Computed values

crystal  symmetry  system  theory  remark  result  measured
YGe3  Pm-3m  -  DFT-r2SCAN  -  density 6.40 g/cm³; energy above competing phases 184 meV/atom; cohesive energy 4.27 eV/atom; states at Fermi level 0.53 per eV per atom  -
Ga35BSe36  P3m1  -  HSE06+D3  -  calculated band gap 1.74 eV  -
LuPrSe3  Pnma  -  HSE06 with spin-orbit coupling where it matters, averaged at 300 K, over all directions  without spin-orbit coupling  mean hole mass in HSE06 0.57 mₑ  -
Al3IrNb2  P63/mmc  -  DFT-r2SCAN  -  elongation of the equilibrium shape 1.24; flatness of the equilibrium shape 1; mean surface energy of the equilibrium shape 2.17 J/m²; formation energy of a 5 nm particle -0.437 eV per atom; sphericity of the equilibrium shape 0.95  -
Föppl-structure lithium peroxide  -  (10-10)-oriented surface  DFT-r2SCAN  -  surface energy 0.71 J/m²  -
MgCu2SiS4  Pmn21  -  DFT-r2SCAN  -  volume 18.6 Å³ per atom  volume = 18.83 Å³/atom (293 K, diffraction)
magnesium metaborate  Pbcn  (101)-oriented surface  DFT-r2SCAN  -  adsorption energy of whole H2 in r2SCAN -0.12 eV  -
NbYbSr2O6  P21/c  -  r2SCAN+rVV10  -  volume 13.7 Å³ per atom  volume = 13.83 Å³/atom (295 K, diffraction)
In2AgAsTe2  I-4m2  -  a search for surface states (r2SCAN+rVV10)  a narrow gap among heavy atoms, without spin-orbit coupling  calculated reach of empty surface states into the gap 0.00 eV; calculated reach of filled surface states into the gap 0.00 eV; calculated part of the gap that surface states fill 0.00 eV  -
Au5Li6Na  Immm  (010)-oriented surface  DFT-r2SCAN  -  surface energy 0.55 J/m²  -
Sr3CoC3N3  P63/m  -  DFT-HSE06  -  calculated least direct gap 2.06 eV  -
Al2FeVHf2  Amm2  -  DFT-r2SCAN  -  volume 16.3 Å³ per atom  -
Cd2HgY3Cs3Se9  Cmcm  -  a fit to the RPA's screening (on r2SCAN's bands)  -  inverse range of the screening 1.19 Å⁻¹  -
Ag2GeSe2S  Cmc21  Mg_i center  r2SCAN+rVV10, against HSE06's band edges  -  defect's donor level, below the conduction-band bottom 0.53 eV; defect's deepest level, from the nearer band edge 0.53 eV  -
Al2Au2Na  P4/nmm  (112)-oriented surface  DFT-r2SCAN  -  work function 4.04 eV  -
Co5Fe2Si  R-3m  -  revTPSS  -  largest atomic moment 2.68 μB; magnetisation 1.73 T; size of the spin polarisation at Fermi level 57 %; lead of parallel spins over the best other order 70 meV per magnetic atom  -
Al8Cu4Ca  I4/mmm  (100)-oriented surface  RPBE  -  adsorption energy of H by RPBE -0.35 eV  -
pyrite-type platinum diphosphide  Pa-3  (110)-oriented surface  DFT-r2SCAN  -  surface energy 1.98 J/m²  -
GaZn2AgO4  I-42m  (101)-oriented surface  DFT-r2SCAN  may be polar  surface energy 1.23 J/m²  -
ZrAsS  Immm  (011)-oriented surface  r2SCAN+rVV10  -  adsorption energy of whole H2 in the try's functional -0.14 eV  -
Al6MnTa6  R-3m  (10-11)-oriented surface  DFT-r2SCAN  -  surface energy 2.29 J/m²  -
In3Pd4Ti  I4/mmm  -  DFT-r2SCAN  -  density 10.02 g/cm³; energy above competing phases -5 meV/atom; cohesive energy 4.14 eV/atom; states at Fermi level 0.34 per eV per atom  -
Mn2Co3Si  Cmmm  -  DFT-r2SCAN  -  density 7.81 g/cm³; energy above competing phases 58 meV/atom; cohesive energy 4.55 eV/atom; states at Fermi level 0.41 per eV per atom  -
Tl3Ho5  I4/mcm  (100)-oriented surface  DFT-r2SCAN  -  surface energy 1.11 J/m²  -
Zn2MgTe3  Cc  -  r2SCAN, over all directions  -  mean electron mass 0.16 electron masses  -
wurtz-stannite HgCu2SiS4  -  -  DFT-r2SCAN  -  volume 19.2 Å³ per atom  -
FeSi-type RuGe  -  -  r2SCAN+rVV10  -  net moment 0.00 μB per atom  -
FeNd3O6  Cmc21  -  DFT-r2SCAN  -  lowest optical vibration at Γ 73 cm⁻¹  -
TiZnAl2  P4/mmm  (100) surface  r2SCAN+rVV10  -  surface energy 2.02 J/m²  -
L-antimony(III) oxyfluoride  Pnma  -  r2SCAN+rVV10  -  density 5.38 g/cm³; energy above competing phases -9 meV/atom; cohesive energy 4.12 eV/atom  -
SnRh5  Cmmm  (131)-oriented surface  DFT-r2SCAN  on (131), next to Rh  barrier to splitting adsorbed H2O in r2SCAN 0.90 eV; barrier to splitting gaseous H2O in r2SCAN 0.41 eV; energy of H2O's fragments side by side in r2SCAN -0.62 eV; transition-state energy for splitting H2O in r2SCAN 0.411 eV  -
BaZnF4  Cmc21  -  DFT-HSE06  -  calculated least direct gap 7.14 eV  -